Computed values

crystal; space group; system; theory; remark; result; observed
SrMn2F6; P-31m; -; LAK; -; "calculated widest gap near the Fermi level 2.614 eV; calculated gap between filled and empty levels 2.614 eV"; -
Ba4SbBiO; I4mm; -; HSE06 hybrid DFT; -; "calculated widest gap near the Fermi level 1.198 eV; calculated gap between filled and empty levels 1.198 eV"; -
Th3P4-type As₄Th₃; -; substitutional bismuth on the arsenic site, dopant: Bi, 12.5%; HSEsol; -; "calculated widest gap near the Fermi level 0.375 eV; calculated gap between filled and empty levels 0.375 eV"; undoped As4Th3 (I-43d): band gap = 0.43 eV (experimental value quoted from the Gmelin handbook)
Al₆As₆GaP; #160; neutral antisite phosphorus on the aluminum sublattice (site 5 of 6), 42 atoms per supercell; DFT (PBEsol); -; "calculated widest gap near the Fermi level 0.483 eV; calculated gap between filled and empty levels 0.141 eV"; -
O₇Sn₂Sr₃; #63; substitutional potassium on the strontium site (5-fold site), site fraction 1/12; HSE06 hybrid DFT; doubtful: the run may have ended in a false, metastable or unconverged electronic or spin state; "calculated widest gap near the Fermi level 3.713 eV; calculated gap between filled and empty levels 0.000 eV; largest spin moment on one atom 0.196 μB"; -
AgBr₂I; #12; -; TASK; -; "calculated widest gap near the Fermi level 1.116 eV; calculated gap between filled and empty levels 1.116 eV"; -
InKO₂; #166; neutral lithium interstitial, 28 atoms per supercell; HSE06 hybrid DFT; -; "calculated widest gap near the Fermi level 3.545 eV; calculated gap between filled and empty levels 0.000 eV"; -
chalcopyrite copper aluminum diselenide; -; substitutional nickel on the copper site, dopant: Ni, 25%; evGW@r2SCAN; -; "calculated widest gap near the Fermi level 0.981 eV; calculated gap between filled and empty levels 0.981 eV"; undoped CuAlSe2 (I-42d): band gap = 2.67 eV (direct)
Al₃GaIn₂Sb₆; #6; neutral antisite gallium on the indium sublattice (site 1 of 2), 24 atoms per supercell; DD-RSH-CAM; -; "calculated widest gap near the Fermi level 0.939 eV; calculated gap between filled and empty levels 0.939 eV"; -
ilmenite-type zinc metatitanate; #148; substitutional yttrium on the titanium site, site fraction 1/8; HSE06 hybrid DFT; -; "calculated widest gap near the Fermi level 4.255 eV; calculated gap between filled and empty levels 0.000 eV; net spin moment of the cell 1 μB; largest spin moment on one atom 0.123 μB"; undoped ZnTiO3 (R-3): band gap = 3.06 eV
Al₃As₅In₃P; #146; substitutional mercury on the aluminum site (site 3 of 3), site fraction 1/6; HSE06 hybrid DFT; -; "calculated widest gap near the Fermi level 1.227 eV; calculated gap between filled and empty levels 0.000 eV"; -
HNa₃O₈S₂; #14; -; DD-RSH-CAM; -; "calculated widest gap near the Fermi level 10.84 eV; calculated gap between filled and empty levels 10.84 eV"; -